crystal & space group & measured & theory & result \\
\hline
BaZnSb2 & I4/mmm & - & optB86b-vdW & volume per atom 30 Å³/atom \\
trivanadium pentoxide & Cmc21 & V3O5 (C2/c): volume = 10.17 Å³/atom (diffraction) & r²SCAN+U & volume per atom 11 Å³/atom \\
europium thiosilicate & P21/m & - & r²SCAN+U, with Eu²⁺ and U = 5 eV & band gap calculated using r²SCAN+U with explicit 4f electrons 1.95 eV \\
Na2CdSe2 & P21/m & - & r²SCAN & electronic contribution to the dielectric constant from r2SCAN 4.84 \\
MnNbO4 & C2/m & - & derived from a Pourbaix diagram (r²SCAN+U, with tabulated energies of ions and oxides) & largest thermodynamic driving force for aqueous decomposition at pH 0 over the 1.23 to 1.8 V potential window, normalized per Mn atom 1.55 eV \\
RuOF2 & C2/m & - & r²SCAN+rVV10 & maximum local magnetic moment 1.04 μ_B; μ0M 0.04 T; Fermi-level spin polarization magnitude 6 %; FM stabilisation energy against the most favourable competing order -97 meV per magnetic atom \\
Fr4SnPo2Se & C2/c & - & r²SCAN+rVV10 & density ρ 6.26 g/cm³; formation energy ΔEcp relative to the most competing phases 51 meV atom⁻¹ \\
potassium chromium trifluoride & Fmmm & KCrF3 (monoclinic perovskite (I112/m), C2/m): ordered moment = 3.34 μB (for Cr, 10 K, neutron powder diffraction) & r²SCAN+U & maximum local magnetic moment 3.12 μ_B; μ0M 0.00 T; FM stabilisation energy against the most favourable competing order -19 meV per magnetic atom \\
LaTiSbO6 & P312 & - & GGA-PBE & density ρ 5.35 g/cm³; formation energy ΔEcp relative to the most competing phases -7 meV atom⁻¹; cohesion energy 6.02 eV/atom \\
LiTlBaMgF6 & F-43m & - & HSE & enthalpy of formation -3.3 eV/atom \\
Rb2Ni2MnSe4 & Fmmm & - & r²SCAN+rVV10 & maximum local magnetic moment 3.58 μ_B; μ0M 0.00 T; FM stabilisation energy against the most favourable competing order -9 meV per magnetic atom \\
caesium oxide & P42/mnm & Cs2O (R-3m): volume = 33.10 Å³/atom (diffraction) & r²SCAN+rVV10 & volume per atom 34 Å³/atom \\